{"compound": "Y3ScAs3S", "space_group": "Amm2, No. 38", "method": "HSE", "ΔEf [eV atom⁻¹]": -1.88}
{"compound": "GaAl2N3", "space_group": "P-3m1, No. 164", "system": "pressurized to 2 GPa", "method": "MS-PBEl", "calculated bandgap [eV]": 3.24, "observed": "GaAl2N3 (alloy, P63mc): band gap 4.87 eV (film, optical transmittance and reflectance)"}
{"compound": "Ta2TiB6", "space_group": "P6/mmm", "method": "mBEEF", "ΔEf [eV atom⁻¹]": -0.77}
{"compound": "Cs2TiSe3", "space_group": "Cmcm", "system": "+2% biaxial strain in the (010) plane", "method": "GGA-PBEsol", "remark": "without LO-TO splitting", "top zone-centre optical mode [cm-1]": 354}